Calculated properties

At the SOGGA level, trigonal Sc6AsN5 (P31m) shows a volume of 15 Å³ per atom.
According to PET-OMAD-S+D3(BJ) (machine-learned potential), rhombohedral TlGaSeTe (R3m) has a shear modulus (Hill average) of 16.40 GPa, a Young's modulus (Hill average) of 42.36 GPa, an elastic constant C11 of 59.19 GPa, an elastic constant C12 of 23.32 GPa, an elastic constant C13 of 20.35 GPa and an elastic constant C33 of 57.82 GPa.
At the GW (G₀W₀@HSE06) level, orthorhombic ZnSnO3 (Amm2) shows a calculated smallest direct gap of 2.881 eV. Experiment gives ZnSnO3 (R-3) a band gap of 3.7 eV (powder, optical absorption).
According to r2SCAN, tetragonal ScPb2NbO6 (P4/mmm) has a density of 7.982 g/cm³, a mean distance to the nearest neighbour of 2.145 Å, a lattice constant a of 4.062 Å, a lattice constant c of 8.171 Å and a mean distance from the Nb site to its 6 nearest neighbours of 2.005 Å.